First-principles data

Q: What does r²SCAN+D3(BJ) give for tetragonal AlNi₅Se₂ (I4/mmm)?
A: The mean atomic volume is 14.2 Å^3/atom.

Q: What does PBEsol give for TiV3In2C2 (P3m1)?
A: The mean atomic volume is 13.3 Å^3/atom.

Task: estimate the LDA result for CsRbPdGe2 (P-6m2).
Answer: mean atomic volume 40.5 Å^3/atom

Q: What does PBEsol give for monoclinic GaZnAgS₃ (Cm) (biaxial ε_∥ = -2%, (001) plane)?
A: The mean atomic volume is 20.0 Å^3/atom.

Q: What does PET-OMAD-S (machine-learned potential) give for Au3AgIn3Sb2 (I-4m2) (-1% biaxial strain in the (110) plane)?
A: The mean atomic volume is 23.3 Å^3/atom.

Q: What does CHGNet 0.3.0 (machine-learned potential) give for alpha-quartz silicon dioxide?
A: The mean atomic volume is 13.8 Å^3/atom.
In experiments on it, the volume is 12.56 Å³/atom (298 K, diffraction).

Q: What does MACE-MPA-0 (machine-learned potential) give for trigonal Sc₃Sb₂Te (P3̄m1)?
A: The mean atomic volume is 25.7 Å^3/atom.

Task: estimate the optPBE-vdW result for Sc3HfCd4 (P4/mmm).
Answer: mean atomic volume 21.9 Å^3/atom